First-principles data

[r2SCAN+U] CuCrF6 (#163): volume = 10.7 Å3/atom
[DFT (PBE)] BaSr5Sn3 (Imm2): volume = 44.4 Å3/atom
[r2SCAN+rVV10] CsInBiSb (#12): volume = 40.9 Å3/atom
[r2SCAN+rVV10] Te2I (#47): volume = 34.9 Å3/atom [experiment: Te2I (Pnma): volume = 35.98 Å³/atom (diffraction)]
[r2SCAN meta-GGA] NaHfI5 (#5): volume = 41.4 Å3/atom
[r2SCAN+rVV10] HgSe (R-3c): volume = 37.2 Å3/atom [experiment: HgSe (F-43m): volume = 28.15 Å³/atom (diffraction)]
[DFT (PBE)] Na5SiAs3 (#12), no spin: volume = 25.5 Å3/atom [experiment: Na5SiAs3 (P21/c): volume = 23.03 Å³/atom (diffraction)]
[r2SCAN meta-GGA] YCuP (P63/mmc): volume = 17.5 Å3/atom
[DFT (PBE)] MgVO3 (P-1), no spin: volume = 10.2 Å3/atom [experiment: MgVO3 (Cmmm): volume = 13.88 Å³/atom (diffraction)]
[HSE06 hybrid DFT] NaP (#19): volume = 21.4 Å3/atom [experiment: volume = 21.60 Å³/atom (diffraction)]
[HSE06 hybrid DFT] LaTaO4 (#13): volume = 13.8 Å3/atom [experiment: LaTaO4 (Cmc21): volume = 13.63 Å³/atom (diffraction)]
[HSE06 hybrid DFT] Lu2BiO2 (#164): volume = 18.4 Å3/atom